cubic aluminum in P4132 was studied in r2SCAN, where its shear modulus μ equals 20.5 GPa, its Young's modulus (Y) equals 56.7 GPa, its Poisson's ratio (μ) equals 0.38, its density ρ equals 2.72 g/cm3, its bulk modulus (K) equals 80.7 GPa and its elastic anisotropy index Aᵁ equals 0.22. Measurements on Al (Fm-3m) find a shear modulus of 26.1 GPa and a Young's modulus of 70 GPa (bulk). Measurements on Al (fcc, Fm-3m) find a Poisson's ratio of 0.33 and a bulk modulus of 76 GPa (298 K, from elastic constants). Measurements on Al (phase not stated) find a density of 2.7 g/cm³ (4.2 K, 99.7% purity). Within r2SCAN, tetragonal Y2CoAl in P4/mmm is found to have a NN Y–Co separation of 2.96 Å and a NN Y–Al separation of 3.13 Å.